First-principles data

compound, symmetry, method, remark, calculated E_g [eV], observed
monoclinic K3SmAs2S8, "C2/c, No. 15", AM05, 4f levels left out, 1.82, band gap = 2.2 eV (UV/vis/NIR spectroscopy)